DFT results

crystal; symmetry; system; functional; remark; result; experimental value
CrCuBaAs₂; I4̄m2, tetragonal; uud spin arrangement; DFT (PBEsol); -; "density of states within about 0.4 eV of the Fermi energy 0.756 states/eV per atom; spin polarization near E_F 7.71 %; maximum atom-resolved spin moment 2.320 Bohr magnetons; total energy with respect to the solution started from parallel spins 207.4 meV per Cr atom"; -
VMoTiO₆; P3̄1c, trigonal; -; DFT (PBEsol); -; "density of states within about 0.4 eV of the Fermi energy 0.497 states/eV per atom; spin polarization near E_F 41.49 %; maximum atom-resolved spin moment 1.368 Bohr magnetons"; -
USb₂; Pnma, orthorhombic; -; hybrid DFT (HSE06); -; "density of states within about 0.4 eV of the Fermi energy 0.315 states/eV per atom; maximum atom-resolved spin moment 2.025 Bohr magnetons"; USb2 (ZrSiS type, P4/nmm): ordered moment = 1.9 μB (for U)
PtMnSe₃S; Pm, monoclinic; spiral order, spins rotating in 120° steps; rev-vdW-DF2; -; "density of states within about 0.4 eV of the Fermi energy 0.474 states/eV per atom; maximum atom-resolved spin moment 2.741 Bohr magnetons; energy relative to the solution from a ferromagnetic initial guess -11.44 meV per Mn atom"; -
VMo2PtSe8; P2/m; -; SOGGA; -; "density of states within about 0.4 eV of the Fermi energy 0.578 states/eV per atom; spin polarization near E_F 26.65 %; maximum atom-resolved spin moment 1.322 Bohr magnetons"; -
V5Rh6Ni; Immm; -1% uniaxial strain along [100]; r2SCAN+rVV10; -; density of states within about 0.4 eV of the Fermi energy 0.919 states/eV per atom; -
UCo3; R-3m; -; hybrid DFT (HSE06); -; density of states within about 0.4 eV of the Fermi energy 0.736 states/eV per atom; -
In₃Ni₈Ag; R3m, rhombohedral; at 10 GPa; DFT (PBEsol); -; density of states within about 0.4 eV of the Fermi energy 1.004 states/eV per atom; -
AlBNP; P3m1, trigonal; -; DFT (r2SCAN); -; density of states within about 0.4 eV of the Fermi energy 0.122 states/eV per atom; -
Ag2InH5; Cmcm; -; DFT (r2SCAN); -; density of states within about 0.4 eV of the Fermi energy 0.094 states/eV per atom; -
Al₃B₅N₆As₂; Pmm2, orthorhombic; -; MS-B86bl; -; density of states within about 0.4 eV of the Fermi energy 0.213 states/eV per atom; -
Co5NiSe8; F-43m; on the lattice of Co5NiS8; DFT (r2SCAN); -; density of states within about 0.4 eV of the Fermi energy 0.449 states/eV per atom; -
Ni₈As₂P; C2/m, monoclinic; ε_biax = -1.6% in the (001) plane; HISS; -; density of states within about 0.4 eV of the Fermi energy 0.288 states/eV per atom; -
Au₅Mn; Pmmn, orthorhombic; -; BEEF-vdW; -; "density of states within about 0.4 eV of the Fermi energy 0.378 states/eV per atom; spin polarization near E_F -31.83 %; maximum atom-resolved spin moment 4.021 Bohr magnetons"; -
Mg2MnGa3; R-3m; -; DFT (r2SCAN); -; "density of states within about 0.4 eV of the Fermi energy 0.302 states/eV per atom; maximum atom-resolved spin moment 3.159 Bohr magnetons"; -
Cr₉W₄; R3̄m, rhombohedral; ε_biax = -0.8% in the (0001) plane; DFT (PBEsol); -; "density of states within about 0.4 eV of the Fermi energy 1.103 states/eV per atom; ΔE vs. the undeformed cell 2.671 meV atom⁻¹; direction-averaged in-plane stress σ_ip (positive for tension) -4.205 GPa"; -
C₂₄H₁₂Cl₄N₄O₂S₈; P1̄, triclinic; -; DFT (r2SCAN); -; density of states within about 0.4 eV of the Fermi energy 0.078 states/eV per atom; -
Pb₆GeSi₅; P3m1, trigonal; in the unit cell of Sn₆GeSi₅; DFT-LDA; -; density of states within about 0.4 eV of the Fermi energy 0.245 states/eV per atom; -
Zr₅HfC₆; C2/m, monoclinic; -; DFT (PBEsol); -; density of states within about 0.4 eV of the Fermi energy 0.161 states/eV per atom; -
AlZnAgPd; F4̄3m, cubic; -; HSEsol; -; density of states within about 0.4 eV of the Fermi energy 0.239 states/eV per atom; -
Ni₃CoFe₂Mn₂; Fmmm, orthorhombic; -; HSEsol; doubtful: the cells may differ in a second way, such as a distortion that only some of them made, so their differences needn't come from the stated change; "density of states within about 0.4 eV of the Fermi energy 0.230 states/eV per atom; spin polarization near E_F -20.51 %; maximum atom-resolved spin moment 3.926 Bohr magnetons"; -
Ru6Zn5P; Immm; -; hybrid DFT (HSE06); -; density of states within about 0.4 eV of the Fermi energy 0.744 states/eV per atom; -
Sn₂Mn₃; Pnma, orthorhombic; -; DFT (PBEsol); -; "density of states within about 0.4 eV of the Fermi energy 0.934 states/eV per atom; spin polarization near E_F -8.02 %; maximum atom-resolved spin moment 2.398 Bohr magnetons"; ordered moment = 2.3 μB (powder, for Mn, neutron diffraction at low temperature)
Sn₂Cu₃Ni₆Pd; P3̄m1, trigonal; -; DFT (PBEsol); -; density of states within about 0.4 eV of the Fermi energy 0.725 states/eV per atom; -
TaLi₂O₃; C2/c, monoclinic; -; DFT (r2SCAN); -; "density of states within about 0.4 eV of the Fermi energy 0.304 states/eV per atom; total-energy difference E − E(ordered C2/m) 37.13 meV atom⁻¹"; -
Mn₆B₂Si; Immm, orthorhombic; ε_biax = -2.4% in the (100) plane; v2-sregTM; -; density of states within about 0.4 eV of the Fermi energy 1.033 states/eV per atom; -
In₂Sb₄N₃P₃; P3m1, trigonal; -; optB88-vdW; -; density of states within about 0.4 eV of the Fermi energy 0.373 states/eV per atom; -
SnCuAuTe₃; P2₁/m, monoclinic; in the unit cell of AgCuSnTe₃; vdW-DF2; -; density of states within about 0.4 eV of the Fermi energy 0.465 states/eV per atom; -
CoMn; P-3m1; -; hybrid DFT (HSE06); -; "density of states within about 0.4 eV of the Fermi energy 0.220 states/eV per atom; spin polarization near E_F -1.81 %; maximum atom-resolved spin moment 3.974 Bohr magnetons"; -
AlBaAsPO₈; P3m1, trigonal; strained +5.4% in shear between [11̄00] and [0001]; DFT (r2SCAN); -; "density of states within about 0.4 eV of the Fermi energy 0.511 states/eV per atom; ΔE vs. the undeformed cell 3.907 meV atom⁻¹; shear component of the stress tensor 1.657 GPa"; -
Pt₂Sn₂TaSe₁₀; P3̄m1, trigonal; +0.8% [11̄00] uniaxial strain; DFT-LDA; -; density of states within about 0.4 eV of the Fermi energy 0.238 states/eV per atom; -
Ni5Al; Pmmn; -; hybrid DFT (HSE06); -; "density of states within about 0.4 eV of the Fermi energy 0.379 states/eV per atom; spin polarization near E_F -34.76 %; maximum atom-resolved spin moment 0.766 Bohr magnetons"; -